DFT results

Within HSE06, MgCdZnHgTe4 in Pmm2 (+2% uniaxial strain along [010]) is found to have a computed min. direct gap of 1.453 eV. NaIn4I5 in R-3m, rhombohedral (+3.6% biaxial strain parallel to (0001), zero out-of-plane strain) was studied in r2SCAN+rVV10, where its computed min. direct gap equals 1.742 eV. ordered Mg0.25Cd0.75S0.5Se0.5 in R3m, rhombohedral was studied in HSE06, where its computed min. direct gap equals 1.307 eV. Rb2NaBi in P63/mmc, hexagonal was studied in B3LYP, where its computed min. direct gap equals 0.776 eV. C10H8N2S2 in P21/c, monoclinic (at p = 1 GPa) was studied in HISS, where its computed min. direct gap equals 4.205 eV and its directional harmonic mean hole mass ⟨1/mh*⟩⁻¹ equals 1.099 m_0. BiSbO4 in I41/amd, tetragonal (with the lattice vectors of BiVO4) was studied in r2SCAN, where its computed min. direct gap equals 2.751 eV. A nanosheet of SnInBiTe4 (+3% uniaxial strain along the shortest lattice vector) was studied in GW (G0W0@PBE), where its computed min. direct gap equals 1.142 eV. Within HSE06+D3, α-WCl6 is found to have a computed min. direct gap of 2.868 eV and a directional harmonic mean hole mass ⟨1/mh*⟩⁻¹ of 4.390 m_0. ordered Y3Sc0.5In0.5N4 in P2/m, monoclinic was studied in WC, where its computed min. direct gap equals 0.437 eV. Within GLLB-SC, GeCl3 in R-3, rhombohedral (at p = 2 GPa) is found to have a computed min. direct gap of 5.549 eV. Experiment gives N2 (Pa-3) an optical gap of 8.5 eV (film, 6 K, VUV absorption). N in P-1, triclinic (at p = 1 GPa) was studied in r2SCAN-L, where its computed min. direct gap equals 6.928 eV. CdSc2SnO6 in R3 was studied in PBEsol, where its computed min. direct gap equals 2.654 eV. HfFeCd4 in F-43m, cubic (with the lattice vectors of HfFeZn4) was studied in PBEsol, where its computed min. direct gap equals 0.744 eV. Within DD-r2SCANH, BeZn3Se4 in P-43m, cubic (uniaxial strain ∥ [001]: -1.5%) is found to have a computed min. direct gap of 3.352 eV. Within evGW@r2SCAN, stannite Cu2HgSiTe4 is found to have a computed min. direct gap of 0.563 eV. Within HSE06, BaCuBi in P63/mmc, hexagonal is found to have a computed min. direct gap of 0.397 eV. Within HSE06+D3, C2Cl6Zn in P21/c, monoclinic (at p = 2 GPa) is found to have a computed min. direct gap of 4.833 eV. ordered SrZr0.5Ti0.5O3 in C2/m, monoclinic was studied in HSE06, where its computed min. direct gap equals 4.248 eV. Experimentally, unstrained HfO2 (monoclinic, P21/c) has a smallest direct gap of 5.61 eV (powder, 300 K, diffuse reflectance). antipolar orthorhombic HfO2 (strained +3% in shear between [001] and [010]) was studied in GLLB-SC, where its computed min. direct gap equals 7.505 eV. Within rVV10, C6H8Cl2N2Pd in P2/c, monoclinic (+2% biaxial strain parallel to (010), zero out-of-plane strain) is found to have a computed min. direct gap of 1.281 eV. Within mBJ, ordered In0.125Ga0.125Al0.75P in Cm, monoclinic is found to have a computed min. direct gap of 2.303 eV. In the lab, SrHfO3 (Pnma) shows a band gap of 6.1 eV (film, spectroscopic ellipsometry). tetragonal SrHfO3 was studied in r2SCAN0, where its computed min. direct gap equals 6.835 eV. SNF3 in Pnma was studied in B1WC, where its computed min. direct gap equals 5.935 eV. Within HSE06, SnPtS4 in P-4m2, tetragonal is found to have a computed min. direct gap of 2.482 eV. Within HSE12s, SrLa2Te2F4 in I4/mmm, tetragonal (+2% [001] uniaxial strain, lateral dimensions fixed) is found to have a computed min. direct gap of 1.368 eV. Within DD-r2SCANH, Bi2TeO6 in Cmce, orthorhombic (at p = 6 GPa) is found to have a computed min. direct gap of 3.404 eV and a median energy of optical excitations of 8.985 eV. Experiment gives unstrained MgSiAs2 (I-42d) an optical gap of 1.83 eV (at an unstated temperature). Within GW (G0W0@r2SCAN), chalcopyrite MgSiAs2 in I-42d (+1.5% shear strain between [100] and [001]) is found to have a computed min. direct gap of 1.873 eV and a median energy of optical excitations of 4.932 eV. ordered CuGa0.5Al0.5Se2 in Aem2, orthorhombic (biaxially strained by +2.4% in the (001) plane) was studied in HSE06, where its computed min. direct gap equals 0.855 eV. CsH3Cd2S2O10 in C2/m, monoclinic was studied in r2SCANh, where its computed min. direct gap equals 4.981 eV. KYIn2Cl6 in R3, rhombohedral (strained +1.5% in shear between [1-100] and [0001]) was studied in HSE06, where its computed min. direct gap equals 4.790 eV, its strain energy equals 0.141 meV per atom and its shearing stress equals 0.085 GPa. Within LDA, Hf2SnS5Se in P3m1, trigonal (+3% biaxial strain parallel to (0001), zero out-of-plane strain) is found to have a computed min. direct gap of 1.200 eV. Al6Si5 in R-3c, rhombohedral (with the lattice vectors of Al6Ge5) was studied in HSE12, where its computed min. direct gap equals 1.351 eV.